Simulation summary

ZrInSeS [R3m] by GGA-PBEsol → bulk modulus B0 43 GPa
Ba2BiSbO6 [R-3] by GGA-PBEsol → lowest Γ-point phonon frequency excluding acoustic modes (imaginary reported as negative) 19.51 cm^-1
In4As2NP [Cm], +3% uniaxial strain along [001] by HSE → E_strain 5.054 meV per atom, uniaxial stress σ (positive in tension) 2.449 GPa
ScNb2Al [P4/mmm] by BEEF-vdW (remark: without LO-TO splitting) → ω_max(Γ) 334 cm^-1
ZrW2S2Se4 [P-3m1] by LDA → heat of formation -0.72 eV atom⁻¹
KLiCdS2 [P3m1] by MS1 → electron band mass 0.26 m₀
Cd3Zn2STe4 [Cm] by GGA-PBEsol → calculated direct gap Eg,dir 0.692 eV
CaAuMgSi2 [I-4m2] by rev-vdW-DF2 → lowest Γ-point phonon frequency excluding acoustic modes (imaginary reported as negative) 94.31 cm^-1
CrB-type manganese monoboride by LDA → net magnetization 0.85 μB/atom; vs experiment: saturation moment per atom 0.77 μB (10 K, vibrating-sample magnetometry)
MgHg3S2Te2 [Amm2], on the lattice of CdHg3S2Te2 by GGA-PBEsol (remark: without LO-TO splitting) → ω_max(Γ) 294 cm^-1
ordered Mg0.4Zn0.6Se [I-4m2] by PET-OMAD-S (machine-learned potential) → heat of formation -0.88 eV atom⁻¹
ordered Sn0.5Ge0.5 [P3m1], -0.75% biaxial strain in the (11-20) plane by GFN1-xTB (tight binding) → lowest Γ-point phonon frequency excluding acoustic modes (imaginary reported as negative) 26.12 cm^-1
Ni2SnO4 [Fd-3m] by r2SCAN+rVV10 (remark: not the ground state) → electron band mass 0.33 m₀
Zn4SSeTe2 [I-42m] by revPBE0 → calculated band gap Eg 2.59 eV
Lu2BiSbO8 [C2] by HSE → calculated band gap Eg 2.81 eV
HfTiSnO6 [P312], at 3 GPa by r²SCAN → a 5.149 angstrom, lattice parameter c 4.425 angstrom, volumetric mass density 7.209 g/cm^3, average nearest-neighbor distance 1.986 angstrom, minimum first-shell distance around Sn 2.083 angstrom, longest Sn bond length in the first coordination shell 2.083 angstrom
AsCl2Br [P1], at 4 GPa by HSE06+D3 → longest As bond length in the first coordination shell 2.347 angstrom, (V − V0)/V0 -29.99 %
SrCdAl4 [Cmmm] by r²SCAN → V/N 22.6 Å³ per atom
PtCu2 [C2/m] by r²SCAN → a 8.116 angstrom, lattice parameter b 3.792 angstrom, lattice parameter c 5.217 angstrom, volumetric mass density 13.87 g/cm^3, average nearest-neighbor distance 2.572 angstrom, angle β between the conventional lattice vectors a and c 106.0 °
Zr2CdC [P63/mmc] by AM05 (remark: doubtful: it includes the strain energy of another functional's geometry) → heat of formation -0.59 eV atom⁻¹
CaZn3Se3Te [R3m] by vdW-DF3-opt2 → electron band mass 0.11 m₀
AgIn [P-1] by PET-OMAD-S (machine-learned potential) → heat of formation -0.03 eV atom⁻¹
Cs2Ac2SeS3 [Pm] by r²SCAN → V/N 36.2 Å³ per atom
BaZnS2O8 [R-3] by SCAN+rVV10 → V/N 12.3 Å³ per atom